Calculated properties

We ran SevenNet-l3i5 (machine-learned potential) on PbAl2HfO6 (I-42m) and found that its volume is 10.5 Å³/atom.
When As2PbS4 (Pnma) (-2.25% uniaxial strain parallel to [001]) is calculated with PET-MAD-S 1.6 (machine-learned potential), the volume is 23.7 Å³/atom. Measurements on unstrained As2PbS4 (Pnma) find a volume of 23.16 Å³/atom (diffraction).
When the K-Sr compound K3Sr (Pm-3m) is calculated with MACE-MPA-0 (machine-learned potential), the volume is 68.4 Å³/atom.
When the copper bismuth oxide CuBiO2 (P3m1) (at 4 gigapascals) is calculated with DFT-PBE, the volume is 15.9 Å³/atom.
We ran DFT (LDA) on the lead zinc telluride PbZnTe2 (P3m1) and found that its volume is 30.1 Å³/atom.
We ran DFT-PBEsol on the zirconium hafnium nitride ZrHfN2 (P4/mmm) and found that its volume is 11.6 Å³/atom.
We ran MACE-MPA-0 (machine-learned potential) on Ga3N2Sb (P3m1) and found that its volume is 17.1 Å³/atom.
When Y2Sc2InN5 (R3m) (+1.5% biaxial strain in the (0001) plane) is calculated with PET-OMat-S+D3(BJ) (machine-learned potential), the volume is 13.0 Å³/atom.
We ran PET-OMat-S+D3(BJ) (machine-learned potential) on the scandium chloride ScCl3 (R-3) (ε_biax = +4.5% in the (0001) plane) and found that its volume is 27.8 Å³/atom. As measured, unstrained ScCl3 (R-3) has a volume of 26.11 Å³/atom (293 K, diffraction).
When CsH2O4Sb (P21) (ε_biax = -1.5% in the (001) plane) is calculated with MACE-MPA-0 (machine-learned potential), the volume is 18.4 Å³/atom.
We ran GFN1-xTB (tight binding) on Al4NPAs2 (Cm) and found that its volume is 19.0 Å³/atom.
We ran DFT-PBEsol on the Au-In-Sn compound Au2In6Sn (P-3m1) (ε_biax = +2.4% in the (0001) plane) and found that its volume is 26.1 Å³/atom.
We ran DFT-PBE on the Er-Ni-Ga compound ErNi3Ga2 (P-62m) and found that its volume is 14.9 Å³/atom.
We ran PET-MAD-S 1.6 (machine-learned potential) on the cesium rubidium fluoride Cs3RbF4 (Cmmm) and found that its volume is 26.0 Å³/atom.
We ran DFT-r2SCAN on the hafnium zirconium nitride HfZr2N3 (P2/m) (ε_biax = -1.5% in the (001) plane) and found that its volume is 11.7 Å³/atom.
We ran MACE-MPA-0 (machine-learned potential) on Sr3GaPO7 (P63mc) and found that its volume is 16.6 Å³/atom.
When Cl2HMgNa (P2/m) is calculated with PBE+D3(BJ), the volume is 17.9 Å³/atom.
We ran PET-MAD-S 1.6 (machine-learned potential) on HfO9Pb3TiZr (P3m1) and found that its volume is 13.8 Å³/atom.
When the Co-Al compound CoAl (P213) (-0.5% uniaxial strain parallel to [001]) is calculated with SevenNet-l3i5 (machine-learned potential), the volume is 12.3 Å³/atom.
We ran SCAN on MnTe (P63/mmc) (remark: not the ground state; doubtful: it relaxed to a cell whose proportions differ from the given one's by over 8%) and found that its volume is 24.9 Å³/atom. Experiment gives MnTe (Fm-3m) a volume of 26.73 Å³/atom (diffraction).
We ran DFT-PBEsol on the calcium oxide CaO and found that its volume is 13.5 Å³/atom. In experiments on CaO (Fm-3m), the volume is 13.91 Å³/atom (diffraction).
We ran MACE-MPA-0 (machine-learned potential) on the scandium gallium aluminum nitride Sc2GaAl3N6 (Cm) and found that its volume is 12.0 Å³/atom.
We ran optB88-vdW on the chromium niobium nitride CrNbN2 (P-6m2) and found that its volume is 9.8 Å³/atom.
We ran rigid-ion Morse (force field) on the magnesium zinc oxide MgZn2O3 (Cmc21) (ordering with Cmc21 symmetry, 44% of pairs unlike) and found that its volume is 11.8 Å³/atom.